First-principles data

Task: estimate the SevenNet-l3i5 (machine-learned potential) result for BiPb2TaO6 (Amm2).
Answer: atomic volume 18.0 Å3/atom

Q: What does SevenNet-0 (machine-learned potential) give for tetragonal TaVC2 (P4/mmm)?
A: The ΔHf is -0.49 eV per atom.

Q: What does PBE give for orthorhombic W2IrAg (Pmm2) (under 6 GPa pressure)?
A: The density of states within about 0.2 eV of the Fermi energy is 0.656 states/eV per atom and the mean magnitude of the group velocity on the Fermi surface is 3.915 10⁵ m/s.

Q: What does PET-OMAD-S (machine-learned potential) give for Al2AsSb (Cm) (Cm order with 44% unlike pairs)?
A: The atomic volume is 25.9 Å3/atom.

Task: estimate the PBE+D3(BJ) result for monoclinic ordered NbWS3.5Se0.5 (Pm) (uniaxial [100] strain of -3.6%) (remark: doubtful).
Answer: density of states within about 0.4 eV of the Fermi energy 0.451 states/eV per atom

In experiments on unstrained SnF2 (monoclinic, C2/c), the density is 4.85 g/cm³.
Q: What does PBEsol give for γ-SnF2 (P41212) (+3% uniaxial strain along [001])?
A: The lattice parameter a is 5.015 Å, the c lattice constant is 8.428 Å, the density is 4.911 g/cm³, the average nearest-neighbor distance ⟨dNN⟩ is 2.121 Å, the d_min(F–first shell) is 2.121 Å and the maximum first-shell bond length around fluorine is 2.315 Å.

Q: What does LDA give for MoSeTe (P-6m2)?
A: The C13 is 14.85 GPa, the C33 is 56.42 GPa, the C44 is 24.53 GPa and the Poisson's ratio (Hill) is 0.192.

Q: What does PBE+D3(BJ) give for orthorhombic CuZnAlSb2 (Pmmm)?
A: The density of states at the Fermi level is 0.417 states/eV per atom.

Q: What does SevenNet-l3i5 (machine-learned potential) give for TiNbAl6 (C2/m) (at 8 GPa)?
A: The atomic volume is 15.1 Å3/atom.

Q: What does SevenNet-l3i5+D3(BJ) (machine-learned potential) give for orthorhombic ordered Sn0.75Ge0.25O2 (Immm) (+1.5% biaxial strain parallel to (100), zero out-of-plane strain)?
A: The ΔE vs. the undeformed cell is 5.904 meV per atom and the average of the two in-plane principal stresses (tension taken as positive) is 5.157 GPa.

Q: What does PBEsol give for rhombohedral Sb (R-3m) (at 6 GPa)?
A: The ΔV/V0 is -9.975 %.

Task: estimate the MACE-MPA-0+D3(BJ) (machine-learned potential) result for LaYO3 (P3m1) (+1.5% biaxial strain in the (10-10) plane).
Answer: ΔE vs. the undeformed cell 1.236 meV per atom and average of the two in-plane principal stresses (tension taken as positive) 0.999 GPa

As measured, SiC (P63mc) has a volume of 10.36 Å³/atom (6-layer polytype, diffraction).
Task: estimate the MACE-MPA-0 (machine-learned potential) result for 6H-silicon carbide (P6_3mc) (starting from P63mc structure 1).
Answer: atomic volume 10.6 Å3/atom

Q: What does PBE give for trigonal Ag5HgSbO6 (P-31c) ((11-20)-plane biaxial strain: -1.2%)?
A: The lattice parameter a is 5.993 Å, the c lattice constant is 12.32 Å, the density is 8.185 g/cm³, the average nearest-neighbor distance ⟨dNN⟩ is 2.121 Å, the d_min(Sb–first shell) is 2.033 Å and the maximum first-shell bond length around antimony is 2.043 Å.

Task: estimate the MACE-MPA-0 (machine-learned potential) result for trigonal Au9Ag2NiIn3 (P3m1).
Answer: C11 95.22 GPa, C12 91.05 GPa, C13 66.41 GPa, C33 105.8 GPa and C44 8.83 GPa

Q: What does PET-OMAD-S (machine-learned potential) give for trigonal TaWCN (P31m) (remark: without LO-TO splitting)?
A: The highest-frequency Γ mode without LO–TO splitting is 712 cm^-1.

Task: estimate the PBE result for tetragonal chromium nitride (I4/mmm) (applied [110]–[001] shear of +2.25%).
Answer: net spin moment 0.00 μ_B/atom

Task: estimate the r2SCAN result for monoclinic HfSeTe (C2/m) (ordered Cm structure with 58% unlike-atom pairs).
Answer: computed electronic band gap 0.00 eV

Q: What does PBE give for a sheet of CoCrCl6?
A: The max. atomic spin moment ms is 2.720 Bohr magnetons.

Task: estimate the PBEsol result for Re3V3Pt2 (P-6m2).
Answer: atomic volume 14.1 Å3/atom

Q: What does PBEsol give for monoclinic sodium hydroxide (+2.25% biaxial strain parallel to (010), zero out-of-plane strain)?
A: The ΔE vs. the undeformed cell is 1.697 meV per atom and the average of the two in-plane principal stresses (tension taken as positive) is 1.490 GPa.

Task: estimate the HSE06@PBE result for trigonal ordered Ga0.875Al0.125P (P3m1).
Answer: computed Eg (direct) 2.208 eV

Q: What does HSE06@PBE give for orthorhombic ordered Mg0.75Zn0.25O (Imm2) (uniaxial [100] strain of +1%)?
A: The computed Eg (direct) is 4.295 eV.

Task: estimate the PBEsol result for a two-dimensional crystal of platinum dioxide (biaxially strained in plane by +0.8%).
Answer: electron affinity (EA) 5.29 eV

Task: estimate the PBEsol result for orthorhombic CaZn2S2Te (Imm2) (remark: doubtful: it includes the strain energy of another functional's geometry).
Answer: ΔHf -0.90 eV per atom

Q: What does MACE-MPA-0 (machine-learned potential) give for orthorhombic GaSbSeTe2 (Imm2)?
A: The atomic volume is 28.1 Å3/atom.

Task: estimate the MACE-MPA-0+D3(BJ) (machine-learned potential) result for rhombohedral ScGa2AlO6 (R3).
Answer: ΔHf -2.76 eV per atom

Task: estimate the PBE result for tetragonal Ca5Ge3H (I4/mcm) (applied [100]–[001] shear of +2.25%).
Answer: average nearest-neighbor distance ⟨dNN⟩ 2.571 Å, d_min(Ge–first shell) 2.580 Å and maximum first-shell bond length around germanium 3.900 Å

Task: estimate the PBEsol result for YSc3O6 (R3) (+2.4% uniaxial strain along [0001]).
Answer: mean lateral strain ε_lat -0.364 %

Task: estimate the PET-MAD-S 1.6 (machine-learned potential) result for monoclinic TiTa2NbC4 (P2/m) ((001)-plane biaxial strain: +1.5%).
Answer: ΔE vs. the undeformed cell 6.624 meV per atom and average of the two in-plane principal stresses (tension taken as positive) 6.449 GPa

As measured, RbBr (Fm-3m) has a highest zone-centre phonon of 88 cm⁻¹ (film, far-infrared transmission).
Q: What does PBEsol+D3(BJ) give for cubic rubidium bromide (Pm-3m) ((001)-plane biaxial strain: -1%) (remark: without LO-TO splitting)?
A: The highest-frequency Γ mode without LO–TO splitting is 95 cm^-1.

Q: What does PBEsol give for CdHgS2 (P3m1) (-1% uniaxial strain along [11-20])?
A: The atomic volume is 25.1 Å3/atom.